Formula, Space group, Case, measured, Theory, Volume [Å^3/atom]
BiGa₄Sb₃, P1, "42% unlike-species pairs, Cm ordering", -, DFT-PBEsol, 29.3
YNi2B2C, I4/mmm, at 3 GPa, -, PET-OMat-S (machine-learned potential), 10.7
α-germanium telluride, R3m, at 4.5 GPa, GeTe (Fm-3m) at ambient pressure: volume = 27.16 Å³/atom (diffraction), DFT (LDA), 24.1
IrNiSi₄, C2/m, -, -, PET-OMat-S (machine-learned potential), 14.4
Hf3Ti2N5, R-3m, -2.25% biaxial strain in the (0001) plane, -, PET-OMAD-S (machine-learned potential), 10.3
AlB2P2Sb, P3m1, -, -, DFT-PBEsol, 16.6
HfTe₂ (hafnium ditelluride), P6₃mc, -, -, r2SCAN+rVV10, 31.4
Ga₈N₅P₃, P3m1, +1.5% biaxial strain parallel to (0001), -, DFT-PBE, 15.2